DFT results

We ran HSE on monoclinic InGa3Al2P6 (indium gallium aluminum phosphide) in #5 and found that its computed maximum gap around the Fermi energy is 2.253 eV and its computed E_LUMO − E_HOMO is 2.253 eV.
When C substituting for Si in Ge5Si in P2/m (1 in 8) is calculated with HSE, the computed maximum gap around the Fermi energy is 0.758 eV and the computed E_LUMO − E_HOMO is 0.758 eV.
When the neutral point defect v_Gd in rhombohedral KGdS2 (potassium gadolinium sulfide) in #166 (28 atoms/cell) is calculated with MS0, the computed maximum gap around the Fermi energy is 2.504 eV and the computed E_LUMO − E_HOMO is 0.000 eV. As measured, KGdS2 (R-3m) has a band gap of 3.76 eV (doped, band edge in photoluminescence excitation).
We ran GW (G0W0@HSE06) on spinel Ni2GeO4 and found that its computed maximum gap around the Fermi energy is 4.478 eV and its computed E_LUMO − E_HOMO is 4.478 eV.